Calculated properties

compound	space group	system	method	mean atomic volume [Å3/atom]	measured
MgCd3SeTe3	Amm2	-	HSE06 hybrid DFT	33	-
CaCoOS	Cmc2_1, #36	-	r²SCAN+rVV10	16	-
Ti3Ir2NiAl3	P-62m, #189	+1.5% biaxial strain in the (0001) plane	MACE-MPA-0 (machine-learned potential)	15	-
Sc6Se5S	P-62m	-	HSE06 hybrid DFT	20	-
CuHg2GaTe4	I-42m, #121	-	DFT (PBEsol)	30	-
SiC	Imm2, #44	-	r2SCAN meta-GGA	11	SiC (R3m): volume 10.33 Å³/atom (diffraction)
AuAgCl6	P312, #149	-	DFT (PBEsol)	23	-
CsIrSe2	R-3m	-	SevenNet-l3i5 (machine-learned potential)	26	-
MgCdSe2	I-42d	-	rev-vdW-DF2	28	-
Au2MgSiTe4	I-4, #82	-	r2SCAN meta-GGA	30	-
TiNbWAl	P4mm, #99	-	BEEF-vdW	17	-
Nb5Mo3	P4/mmm, #123	at 3 GPa	HSE12s	17	-
YScO4	Cm	at 6 GPa	r²SCAN+D3(BJ)-ATM	11	-
Ca6ZrSe2S6	Fm-3m	-	r2SCAN meta-GGA	25	-
Sr2CaGeO	P4/mmm, #123	-	SG4	24	-
K2ThPbSeS3	Pm	-	r²SCAN+SOC	29	-
NbRhGe	F-43m, #216	+0.5% uniaxial strain along [110]	DFT-LDA	17	-
CaNb2O5	Pmmn, #59	-	PET-OMat-S (machine-learned potential)	14	-
Na3Eu2BiS6	C2/m, #12	-	DFT (PBEsol)	23	-
Ag2Ga2S3Te	C2	-0.75% biaxial strain in the (010) plane	AM05	23	-
CuHg2AlSe4	I-42m, #121	-	HISS	25	-
VCoSi	F-43m, #216	-	PET-OMat-S (machine-learned potential)	13	VCoSi (Pnma): volume 12.23 Å³/atom (293 K, diffraction)
MgScNS	P4/mmm, #123	-	OFR2	14	-
Zr3AgAu5Al3	Imm2, #44	-	HSE06 hybrid DFT	18	-